DFT results

formula & symmetry & case & method & remark & result & experiment \\
\hline
BaY & P63/mmc & - & HSE06 & - & density of electronic states g(E) within roughly 0.2 eV on either side of the Fermi level 1.462 states/eV per atom & - \\
trigonal Ge₂LaNi₂Zr & P3̄m1 & - & PBEsol & without LO-TO splitting & highest optical phonon frequency at Γ 245 cm-1 & - \\
rhombohedral B₂HfO₆Sr & R3̄c & in the unit cell of BaB₂HfO₆ & r²SCAN & - & static dielectric constant 13 & - \\
cubic vanadium dioxide & Fm3̄m & in the unit cell of CrO₂ & PBEsol+DMFT & - & maximum long-time d-shell magnetic moment in the paramagnetic phase 1.004 Bohr magnetons; largest instantaneous d-shell magnetic moment 1.552 Bohr magnetons & - \\
cubic Cl₆Cs₂KLa & Fm3̄m & - & r²SCAN & - & ΔHf -2.5 eV/atom & - \\
tetragonal Ta₃W₂Zr & P4/mmm & - & r²SCAN & without LO-TO splitting & highest optical phonon frequency at Γ 185 cm-1 & - \\
rhombohedral Br₆Li₂RbSb & R3̄ & ε_biax = +0.8% in the (0001) plane & HSE06 & - & lowest Γ-point phonon frequency excluding acoustic modes (imaginary reported as negative) 37.04 cm-1 & - \\
Y2Ga2AlN5 & R3m & - & r²SCAN & - & calculated energy band gap 1.9 eV & - \\
trigonal Mo₂O₈W & P3̄m1 & - & r²SCAN & doubtful: it includes the strain energy of another functional's geometry & ΔHf -2.1 eV/atom & - \\
ZnS & P3m1 & -0.5% biaxial strain in the (10-10) plane & LDA & - & cell volume per atom 19 Å³ per atom & unstrained ZnS (16-layer polytype, P63mc): volume 19.78 Å³/atom (diffraction) \\
cubic Ag₄Cl₃I & Pm3̄m & - & vdW-DF-cx & doubtful: it includes the strain energy of another functional's geometry & ΔHf -0.4 eV/atom & - \\
tetragonal strontium titanate & - & under +2.4% shear between [110] and [001] & r²SCAN & - & energy relative to the unstrained structure 2.340 meV per atom; shear stress σs 2.730 GPa & - \\
tetragonal In₂NbZn & P4/mmm & - & r²SCAN & - & resistivity ρ at 300 K 40 uOhm cm & - \\
CuGaC4P3N & R3m & - & GAM & - & directional harmonic mean hole mass ⟨1/mh*⟩⁻¹ 2.003 mₑ & - \\
cubic PdSiTe & F4̄3m & in the unit cell of PdGeTe & HISS+SOC & - & calculated energy band gap 0.0 eV & - \\
Mg3MoP4 & Pmn21 & +0.5% uniaxial strain along [100] & PBEsol & - & energy relative to the unstrained structure 0.059 meV per atom; uniaxial stress (tension positive) 0.160 GPa & - \\
Mg5S4Te & I-4m2 & - & r²SCAN & - & θD from elastic constants 311.9 K & - \\
cubic CaScZn₄ & F4̄3m & in the unit cell of CaYZn₄ & PBEsol & - & resistivity ρ at 300 K 24 uOhm cm & - \\
BaMg2Si2 & I4/mmm & - & r²SCAN & - & cell volume per atom 24 Å³ per atom & volume 23.98 Å³/atom (diffraction) \\
tetragonal Pd₂Ta₃ & I4/mmm & ε_biax = +2% in the (001) plane & r2SCAN+SOC & - & calculated energy band gap 0.0 eV & - \\
hexagonal InN₂SSc₄ & P6̄m2 & - & PBEsol & - & elastic constant C33 239.2 GPa; elastic constant C44 83.37 GPa; Poisson's ratio from the Hill-averaged bulk and shear moduli 0.221; longitudinal sound speed in the polycrystalline material 7.046 km/s; polycrystalline transverse sound velocity 4.216 km/s; θD from elastic constants 558.6 K & - \\
tetragonal N₄WZn₃ & I4̄2m & - & HISS & - & bulk elastic modulus 170 GPa & - \\
SrCa2LaNi & P4/mmm & -2.25% biaxial strain in the (100) plane, other dimensions held & HSE06 & - & lowest Γ-point phonon frequency excluding acoustic modes (imaginary reported as negative) 53.80 cm-1 & - \\
Rb2SeF6 & Fm-3m & - & r²SCAN & - & cell volume per atom 18 Å³ per atom & - \\
AcScTeO6 & P312 & - & r²SCAN & - & ΔHf -2.7 eV/atom & - \\
rhombohedral lithium zinc nitride & R3m & - & PET-OMat-S (machine-learned potential) & - & cell volume per atom 12 Å³ per atom & LiZnN (F-43m): volume 9.67 Å³/atom (diffraction) \\
Hf2MoC3 & P-3m1 & - & HSE06 & doubtful: it includes the strain energy of another functional's geometry & ΔHf -0.7 eV/atom & - \\
monoclinic Cd₂PbSe₂Te₂Zn & Cm & - & r²SCAN & - & cell volume per atom 31 Å³ per atom & - \\
tetragonal AgC₂Rb & P4/mmm & - & rMS-RPBEl & - & cell volume per atom 30 Å³ per atom & - \\
PbRuTeO6 & P312 & - & SevenNet-0 (machine-learned potential) & - & ΔHf -1.1 eV/atom & - \\
As2O2Se & I4/mmm & - & r²SCAN & - & ρ 6.071 g cm⁻³; mean nearest-neighbour distance 2.290 angstrom; unit-cell parameter a 3.573 angstrom; c lattice constant 11.17 angstrom; average As-site bond length (4 nearest neighbors) 2.104 angstrom & - \\
InBSb2 & P-4m2 & -1.6% uniaxial strain along [001] & PBEsol & - & strain averaged over the two transverse directions 0.576 % & - \\